Computed values

InPbTe (R-3m), at 1.5 GPa by r2SCAN meta-GGA -> theoretical band-gap energy 0.00 eV
Ag2Nb3S6Te (Amm2) by r2SCAN+rVV10 -> formation enthalpy -1.00 eV per atom
Bi2Sc2Se3Te3 (Cm), at 3 GPa by PBE+D3(BJ) -> maximum distance from Se to its first-shell neighbors 3.416 Å, relative volume variation -11.68 %
TaNbP2 (P-6) by PET-OMat-S (machine-learned potential) -> elastic constant C44 65.51 GPa
MnP-type PtSi, +1.6% uniaxial strain along [001] by DFT (PBE) -> mean atomic volume 15.4 Å³ per atom; vs lab value: unstrained PtSi (Pnma): volume = 14.95 Å³/atom (diffraction)
Fe7Co3Pd3Ni (P4mm), +3.6% biaxial strain in the (001) plane, other dimensions held by DFT (PBE) -> magnetic moment 1.96 μB per atom
Ba2HfZrO6 (Fm-3m) by DFT (PBEsol) -> theoretical lowest direct band-gap energy E_dir 3.343 eV
VH (Fm-3m), on the lattice of NiH by r2SCAN meta-GGA (remark: without LO-TO splitting) -> highest Γ-point phonon frequency 1399 cm^-1